Simulation summary

La2GeSi3 [Imm2] by HSE06 hybrid DFT => volume 22 Å³ per atom
InGaTeSe [P63mc] by r2SCAN+rVV10 => net magnetic moment 0.0 μB per atom
Ti4SiN3(10-12) [P63/mmc] by r2SCAN meta-GGA => work function 3.4 eV
Fe5Ga2B2 [Cmce], neutral missing Ga atom, Ga-rich growth conditions by r2SCAN meta-GGA => formation energy 1.6 eV
Ti2ZnSb3 [R3m] by r2SCAN meta-GGA => largest atomic moment 0.45 μB, magnetisation 0.00 T, size of the spin polarisation at Fermi level 0.00 %, lead of parallel spins over the best other order -7 meV per magnetic atom
fluorite-type cobalt disilicide [Fm-3m], elements: metals by r2SCAN meta-GGA => energy of the cheapest swap of two unlike atoms 2.63 eV
Heusler Co2FeSi(110) by RPBE => adsorption energy of H by RPBE -0.57 eV, adsorption energy of OH by RPBE -0.09 eV, adsorption energy of H less that of OH by RPBE -0.48 eV
Mn2Co2PdSb2 [P-4m2] by r2SCAN meta-GGA => net magnetic moment 1.5 μB per atom
rhenium selenide sulfide [F-43m] by r2SCAN+rVV10 => volume 19 Å³ per atom
Zr3Rh4Si4 [Immm] by r2SCAN meta-GGA => volume 16 Å³ per atom
Sn2GeO6 [Pbcn] by r2SCAN meta-GGA => formation energy -1.8 eV per atom
Cs2CuMnSe2S2 [Fdd2] by r2SCAN meta-GGA => volume 31 Å³ per atom
CuMg2AlTe4 [Pc] by r2SCAN+rVV10 => volume 30 Å³ per atom
Ca3Zr4O4(01-13) [P-3m1] by r2SCAN meta-GGA => surface energy 1.2 J/m²
Al4AsP3 [Pmn21] by r2SCAN meta-GGA => calculated band gap 2.2 eV
RhCu3H [C2/m] by r2SCAN meta-GGA => volume 10 Å³ per atom
MnVW4Se12(11-23) [P-6] by r2SCAN+rVV10 (remark: may be polar) => surface energy 1.0 J/m²
TiCdAl2As4(100) [I-4] by r2SCAN meta-GGA => surface energy 1.0 J/m²
Zr6Ge2Si9P [Cmcm] by r2SCAN meta-GGA => bulk modulus 129 GPa
CaRhO3 [C2/m] by r2SCAN meta-GGA (remark: the magnetic order is undecided) => largest atomic moment 0.47 μB, magnetisation 0.17 T, size of the spin polarisation at Fermi level 100 %, lead of parallel spins over the best other order 0.0 meV per magnetic atom
Ca3Fe2Si3O12 [Ia-3d], neutral O vacancy, O-rich by r2SCAN+U => formation energy 5.2 eV
Hf3N4 [Pnma] by GGA-PBEsol => bulk modulus 243 GPa [measured: Hf3N4 (I-43d): bulk modulus 227 GPa (powder, compression measurements)]
Cu4GeSiS6 [Pc] by HSE06 hybrid DFT => formation energy -0.5 eV per atom
WMoSeS3 [Pnma] by HSE06 hybrid DFT => calculated least direct gap 2.03 eV, calculated band gap with spin-orbit coupling 1.65 eV
CuGe2 [Fm-3m] by r2SCAN meta-GGA => volume 17 Å³ per atom
Pt8Sb [P-3m1] by r2SCAN meta-GGA => formation energy -0.1 eV per atom
silver(I) cyanide [R3m] by r2SCAN+rVV10 (remark: no self-trapped carrier was found) => hole self-trapping energy 0.00 eV
Sr2VO4 [I4/mmm] by r2SCAN+U => formation energy -3.0 eV per atom
Mg3ZnInSbTe4 [Cm] by HSE06 hybrid DFT => net magnetic moment 0.0 μB per atom
Cs2Cu3InTe4 [Ibam] by r2SCAN+rVV10 => calculated band gap 0.9 eV
Y7Ir16O45(BO3) [P31m] by r2SCAN meta-GGA => formation energy -1.6 eV per atom
HgHfN2 [R-3m], missing N atom by a hydrogen-like model (on r2SCAN+rVV10's band mass) (remark: a hydrogen-like estimate) => defect's donor level by DD-RSH-CAM, below the conduction-band bottom 0.01 eV, distance of the anion vacancy's deepest level from a band edge, by DD-RSH-CAM 0.01 eV